Simulation summary

PET-OMat-S (machine-learned potential) predicts that Co5Ag6Al (P3m1) (remark: without LO-TO splitting) has a top optical phonon of 258 cm-1.
MACE-MPA-0 (machine-learned potential) predicts that zinc-blende ZnSe (lattice parameters set to MnSe values) (remark: without LO-TO splitting) has a top optical phonon of 151 cm-1. Measurements on unstrained ZnSe (zinc blende, F-43m) find a highest zone-centre phonon of 205 cm⁻¹ (powder, 300 K, Raman scattering).
MACE-MPA-0+D3(BJ) (machine-learned potential) gives AlBN2 (P-6m2) (pressure: 4 GPa) (remark: without LO-TO splitting) a top optical phonon of 1263 cm-1.
r2SCAN+D3(BJ)-ATM gives 2H-AlN (remark: without LO-TO splitting) a top optical phonon of 745 cm-1. In the lab, AlN (F-43m) shows a highest zone-centre phonon of 646 cm⁻¹ (film, infrared spectroscopic ellipsometry).
vdW-DF2 predicts that rorisite (CaFCl) (P4/nmm) (remark: without LO-TO splitting) has a top optical phonon of 332 cm-1.
PET-MAD-S 1.6 (machine-learned potential) gives C15 ScNi2 (remark: without LO-TO splitting) a top optical phonon of 331 cm-1.
PBE predicts that SrMgBr4 (P4/mmm) (remark: doubtful; without LO-TO splitting) has a top optical phonon of 190 cm-1.
SevenNet-l3i5 (machine-learned potential) gives wurtzite GaAs (pressure: 2 GPa) (remark: without LO-TO splitting) a top optical phonon of 227 cm-1. In experiments on GaAs (P63mc), the highest zone-centre phonon is 267 cm⁻¹ (nanostructure, Raman scattering at room temperature).
SevenNet-0 (machine-learned potential) gives BaPbZrRuO6 (P4mm) (remark: without LO-TO splitting) a top optical phonon of 640 cm-1.
WC predicts that a freestanding sheet of Bi2S3 (remark: without LO-TO splitting) has a top optical phonon of 263 cm-1.
PET-OMAD-S (machine-learned potential) predicts that LiZn2Al2 (P4/nmm) (remark: without LO-TO splitting) has a top optical phonon of 351 cm-1.
PET-OMat-S (machine-learned potential) gives Ba2HfO4 (I4/mmm) (uniaxial [001] strain of -1%) (remark: without LO-TO splitting) a top optical phonon of 539 cm-1.
PBE gives LiBiO2 (R-3m) (remark: without LO-TO splitting) a top optical phonon of 406 cm-1.
vdW-DF gives anatase HfO2 (I41/amd) ((001) plane strained biaxially by +1%) (remark: without LO-TO splitting) a top optical phonon of 606 cm-1. Experiment gives unstrained HfO2 (P21/c) a highest zone-centre phonon of 773 cm⁻¹ (Raman scattering).
LDA gives a freestanding sheet of Mo3S4Se2 (both in-plane lattice constants changed by -1%) (remark: without LO-TO splitting) a top optical phonon of 462 cm-1.
PBE predicts that LiPF6 (R-3) (ε_biax = +3% in the (0001) plane, all other strains zero) (remark: without LO-TO splitting) has a top optical phonon of 767 cm-1.
LDA predicts that fluorite-type CoSi2 (remark: without LO-TO splitting) has a top optical phonon of 348 cm-1.
PET-OMat-S (machine-learned potential) gives Ga3P2As (P3m1) (uniaxial [0001] strain of +1.5%) (remark: without LO-TO splitting) a top optical phonon of 346 cm-1.
PBEsol predicts that SnGe2Si3N8 (C2/m) (uniaxial [100] strain of +3.6%) (remark: without LO-TO splitting) has a top optical phonon of 828 cm-1.
SevenNet-0 (machine-learned potential) gives Na2AuCuO4 (Amm2) (remark: without LO-TO splitting) a top optical phonon of 586 cm-1.
PET-OMat-S (machine-learned potential) predicts that Pb5HgSe5Te (P3m1) (remark: without LO-TO splitting) has a top optical phonon of 142 cm-1.
PBE predicts that ZnAl6SiN8 (Pm) ((010) plane strained biaxially by +0.75%) (remark: without LO-TO splitting) has a top optical phonon of 840 cm-1.
LDA predicts that InGaSb2 (P3m1) (-3% biaxial strain in the (0001) plane) (remark: without LO-TO splitting) has a top optical phonon of 223 cm-1.
PET-OMat-S (machine-learned potential) predicts that Sc3YN (Pm-3m) (remark: without LO-TO splitting) has a top optical phonon of 268 cm-1.
MACE-MPA-0 (machine-learned potential) predicts that CuPt-ordered InGaAs2 (R3m) (+2% biaxial strain in the (0001) plane, other dimensions held) (remark: without LO-TO splitting) has a top optical phonon of 227 cm-1.
PBEsol predicts that BeZnSe2 (P3m1) (remark: without LO-TO splitting) has a top optical phonon of 507 cm-1.
PBEsol gives BaCaH4 (Pmn21) (remark: without LO-TO splitting) a top optical phonon of 1042 cm-1.
MACE-MPA-0 (machine-learned potential) gives Ba3SrHf2O8 (Amm2) (remark: without LO-TO splitting) a top optical phonon of 758 cm-1.
LDA predicts that Rb2Cu2Cl3Br3 (Cm) (remark: doubtful; without LO-TO splitting) has a top optical phonon of 257 cm-1.
MACE-MPA-0 (machine-learned potential) predicts that Zn5S4Se (Cm) (remark: without LO-TO splitting) has a top optical phonon of 307 cm-1.
PET-OMAD-S (machine-learned potential) gives a freestanding sheet of WSSe (remark: without LO-TO splitting) a top optical phonon of 415 cm-1.
LDA predicts that Al4Te2SeS (P3m1) (remark: without LO-TO splitting) has a top optical phonon of 454 cm-1.